First-principles data

GGA-PBEsol predicts that Zr2PdPtSi4 [Pm] (2 + 2 superlattice) has a mass density of 8.016 g/cc, an avg. NN distance r_NN of 2.566 Å, a unit cell dimension a of 5.801 Å, a cell length b of 4.030 Å, a c-axis lattice parameter of 10.57 Å and a lattice angle β of the conventional cell of 90.01 °. PBE0@PBE predicts that a sheet of Sb2Se3 (two layers, turned 180°, Se over a deeper Se) has a calculated band gap of 0.94 eV. SCAN predicts that tetragonal Sc4AlGaN6 [P4/mmm, No. 123] (1 + 1 superlattice) (remark: doubtful: it includes the strain energy of another functional's geometry) has a formation energy per atom of -1.66 eV/atom. PBE+D3(BJ) gives a sheet of ordered InTe0.5Se0.5 a formation energy per atom of -0.29 eV/atom. rev-vdW-DF2 gives a sheet of GeBi2Te4 (two layers, turned 180°, Te over a deeper Te) a calculated lowest direct bandgap of 0.708 eV. r²SCAN gives monoclinic ordered Mg0.5Cd0.25Zn0.25Se0.5S0.5 [C2/m, No. 12] (2 + 2 superlattice) an average distance between S and its 6 nearest neighbours of 2.654 Å and an average distance between Se and its 6 nearest neighbours of 2.725 Å. HSE gives MnPtTe2 [Pmma] a net spin moment of 0.95 Bohr magnetons per atom. r²SCAN gives HfZr3C2N2 [Cmmm] (1 + 1 superlattice) a calculated band gap of 0.00 eV. PBE+D3(BJ) predicts that Mg2SeS [P4/nmm] (2 + 2 superlattice) has a calculated band gap of 2.23 eV. DFT-LDA predicts that monoclinic ordered Hf0.5Zr0.5Ta0.5Nb0.5Se4 [Pm, No. 6] (2 + 2 superlattice) has an electronic density of states near the Fermi level (within about 0.4 eV) of 0.448 states/eV per atom. GGA-PBE predicts that monoclinic In6P5As [Cm, No. 8] has a mean atomic volume of 27.1 Å^3/atom. r²SCAN predicts that orthorhombic CsSnIClBr [Pmmm, No. 47] (1 + 1 superlattice) has an electron effective mass m* of 0.09 mₑ. GGA-PBEsol predicts that trigonal ordered Al0.5Ga0.5BP2 [P3m1, No. 156] (1 + 1 superlattice) has a mass density of 3.208 g/cc, an avg. NN distance r_NN of 2.077 Å, a unit cell dimension a of 3.488 Å, a c-axis lattice parameter of 11.90 Å, an average distance between Ga and its 4 nearest neighbours of 2.268 Å and an average distance between Al and its 4 nearest neighbours of 2.290 Å. GGA-PBE gives orthorhombic HfTiN [Cmmm, No. 65] (1 + 1 superlattice) an electronic density of states near the Fermi level (within about 0.4 eV) of 0.489 states/eV per atom. HSE gives a sheet of PtSe2 (two layers, parallel, Se over a deeper Se) a calculated band gap of 0.59 eV. r2SCAN+rVV10 predicts that monoclinic ordered Hf0.5Zr0.5C [C2/m, No. 12] (remark: doubtful: it includes the strain energy of another functional's geometry) has a formation energy per atom of -1.13 eV/atom. HSEsol predicts that a sheet of SnO2 (two layers, parallel, O over a deeper O) has an electron affinity χ of 5.84 eV. GW (G0W0@PBE) predicts that hexagonal HCdOCl [P63mc, No. 186] has a calculated band gap of 4.36 eV. PET-MAD-S 1.6 (machine-learned potential) gives tetragonal LaSiGe [I-4m2, No. 119] (1 + 1 superlattice) a VRH shear modulus G of 22.13 GPa, a VRH Young's modulus of 59.57 GPa, a maximum zone-centre vibrational frequency of the computational cell of 371.3 cm⁻¹, a ν_H of 0.346, a longitudinal wave speed c_L in a polycrystal of 3.986 km s⁻¹ and a speed of sound (shear waves, polycrystal) of 1.935 km s⁻¹. r2SCAN+D3(BJ) gives a sheet of ScSbTe3 (two layers, parallel, Te over Sb) (remark: doubtful) an ionization potential (IP) of 3.51 eV. PET-MAD-S 1.6 (machine-learned potential) predicts that rock salt ZnS has a mean atomic volume of 16.2 Å^3/atom. Experimentally, ZnS (8-layer polytype, P63mc) has a volume of 19.71 Å³/atom (diffraction). GGA-PBEsol predicts that a sheet of VS2 has a net spin moment of 0.28 Bohr magnetons per atom. AM05 gives orthorhombic CsSnClBr2 [Pmmm, No. 47] a formation energy per atom of -1.44 eV/atom. PET-OMat-S (machine-learned potential) predicts that YNiIr [Imma] (1 + 1 superlattice) has a formation energy per atom of -0.67 eV/atom. vdW-DF-C09 predicts that tetragonal Li2BiSbS4 [P4/mmm, No. 123] (1 + 1 superlattice) has a mean atomic volume of 21.0 Å^3/atom. GGA-PBEsol gives orthorhombic ordered NbAs0.5P0.5 [Pmn21, No. 31] (2 + 2 superlattice) a mean atomic volume of 16.3 Å^3/atom. GGA-PBE predicts that tetragonal CoPtCu2 [P4mm, No. 99] has an electronic density of states near the Fermi level (within about 0.4 eV) of 0.804 states/eV per atom, a spin polarization near the Fermi level of -51.21 % and a max. atomic spin moment m_s of 1.748 μB. PBE+D3(BJ) gives orthorhombic As2SSeI2 [Pmn21, No. 31] a directionally averaged hole effective mass (harmonic mean) of 0.628 mₑ. GGA-PBE predicts that tetragonal InSn [P4/nmm, No. 129] (2 + 2 superlattice) has a ρ × λ parallel to the c axis of 10.10 10⁻¹⁶ Ω m². PET-OMat-S+D3(BJ) (machine-learned potential) predicts that a sheet of WSSe (two layers, parallel, Se over a hollow) has an adhesion energy between the two layers of 0.533 J/m². r2SCAN+rVV10 gives a sheet of CoO2 an electron work function of 8.10 eV. rev-vdW-DF2 predicts that a sheet of C (two layers, parallel, C over a hollow) (remark: doubtful) has an electron work function of 4.44 eV.